Q: What does HSE06 hybrid DFT give for BaLuO6I (P312) (+3% biaxial strain in the (0001) plane, other dimensions held)?
A: The computed VBM–CBM gap is 3.94 eV.

Q: What does PBE0 give for InAl3Sb4 (Pmm2) (+0.8% uniaxial strain along [100])?
A: The computed VBM–CBM gap is 2.10 eV.

Q: What does rev-vdW-DF2 give for Hf2Ge (I4/mcm) (+4.5% uniaxial strain along [100])?
A: The computed VBM–CBM gap is 0.00 eV.
Measurements on unstrained Hf2Ge (I4/mcm) find a band gap of 0 eV (metallic, no gap).

Q: What does HSE06+D3(BJ) give for Nb2ZnCl6 (C2/m)?
A: The computed VBM–CBM gap is 0.00 eV.